DFT results

PET-MAD-S 1.6+D3(BJ) (machine-learned potential) run on ordered Cd0.4Hg0.6Te (space group R3m) finished: cell volume per atom = 34.7 A^3/atom
HISS+SOC run on TaTiCo3Cu (space group R3m), uniaxially strained by +0.8% along [0001] finished: cell volume per atom = 12.3 A^3/atom
LDA run on wurtzite AlSb finished: cell volume per atom = 28.3 A^3/atom [experiment: AlSb (F-43m): volume 28.86 Å³/atom (diffraction)]
HSE06 run on Cs3NbO4 (space group Imm2), -1.5% biaxial strain in the (001) plane finished: cell volume per atom = 26.4 A^3/atom
SevenNet-0 (machine-learned potential) run on NbNi3 (space group P21/m) finished: cell volume per atom = 12.4 A^3/atom [experiment: NbNi3 (Pmmn): volume 12.32 Å³/atom (diffraction)]
SevenNet-l3i5 (machine-learned potential) run on SrNiGe2 (space group Cmcm) finished: cell volume per atom = 20.2 A^3/atom
SevenNet-0 (machine-learned potential) run on Ir8Ag (space group I4/mmm) (remark: doubtful: it relaxed to a cell whose proportions differ from the given one's by over 8%) finished: cell volume per atom = 15.0 A^3/atom
r2SCAN run on Ru2RhNi2Ga5 (space group R-3m), uniaxially strained by -0.5% along [0001] finished: cell volume per atom = 12.9 A^3/atom
r2SCAN+D3(BJ) run on Zr2SnSSe5 (space group Cm), (001) plane strained biaxially by +1.6% finished: cell volume per atom = 26.3 A^3/atom
MACE-MPA-0 (machine-learned potential) run on C15 ZrCo2, (001) plane strained biaxially by +1% finished: cell volume per atom = 14.0 A^3/atom [experiment: unstrained ZrCo2 (Fd-3m): volume 13.89 Å³/atom (diffraction)]
PET-OMat-S (machine-learned potential) run on Fe4CoIn2 (space group R-3m) finished: cell volume per atom = 14.0 A^3/atom
r2SCAN run on Ba9Te2SeC9 (space group P-62m) finished: cell volume per atom = 28.1 A^3/atom
GAM run on BaYSb (space group I4/mmm) finished: cell volume per atom = 37.9 A^3/atom
PBEsol run on BeHgZn3Se5 (space group C2), Imm2 configuration, 20% heteroatomic pairs (remark: doubtful: it relaxed to a cell whose proportions differ from the given one's by over 8%) finished: cell volume per atom = 22.4 A^3/atom
LDA run on Rh5Co (space group P2/m), ↑↑ spin arrangement (remark: doubtful) finished: cell volume per atom = 12.8 A^3/atom
r2SCAN run on Ti3GeN2 (space group P63/mmc), (11-20) plane strained biaxially by -0.75% finished: cell volume per atom = 11.5 A^3/atom
r2SCAN run on Ga3Al4P6Sb (space group R3m) finished: cell volume per atom = 21.5 A^3/atom
SevenNet-0 (machine-learned potential) run on Ba4Ge3O10 (space group I4/mmm) finished: cell volume per atom = 13.8 A^3/atom
rev-vdW-DF2 run on Nb3SnS5Se3 (space group P3m1) finished: cell volume per atom = 21.1 A^3/atom
HSE06 run on Ta2GaC (space group R-3m) finished: cell volume per atom = 14.4 A^3/atom
SevenNet-0 (machine-learned potential) run on BaSrSnO4 (space group Cmc21) finished: cell volume per atom = 16.3 A^3/atom
HSE06 run on anhydrous phase B (Mg14Si5O24), (001) plane strained biaxially by +2% finished: cell volume per atom = 10.0 A^3/atom [experiment: unstrained Mg14Si5O24 (Pbam): volume 9.72 Å³/atom (diffraction)]
PBEsol run on In4GaAlN6 (space group P3) finished: cell volume per atom = 13.8 A^3/atom
TPSS run on ZrCrN2 (space group P-6) finished: cell volume per atom = 10.9 A^3/atom
MACE-MPA-0 (machine-learned potential) run on Fe2TeSeS2 (space group Pm), (100) plane strained biaxially by +2% finished: cell volume per atom = 16.6 A^3/atom
vdW-DF3-opt2 run on fcc Ar, at p = 1.5 GPa finished: cell volume per atom = 29.3 A^3/atom
PBEsol run on Li2Ga2Se3Te (space group C2) finished: cell volume per atom = 24.5 A^3/atom
PET-MAD-S 1.6+D3(BJ) (machine-learned potential) run on ZrPdSi (space group Pnma), at p = 6 GPa finished: cell volume per atom = 15.6 A^3/atom
PBEsol run on Bi2O2S (space group Pnnm), at p = 6 GPa finished: cell volume per atom = 16.4 A^3/atom
MS0 run on Al3B2As5 (space group Imm2) finished: cell volume per atom = 19.0 A^3/atom
SevenNet-0 (machine-learned potential) run on Pd2MnGa (space group Fm-3m) finished: cell volume per atom = 14.9 A^3/atom
MS-PBEl run on Sc2O2Se (space group Immm) finished: cell volume per atom = 17.1 A^3/atom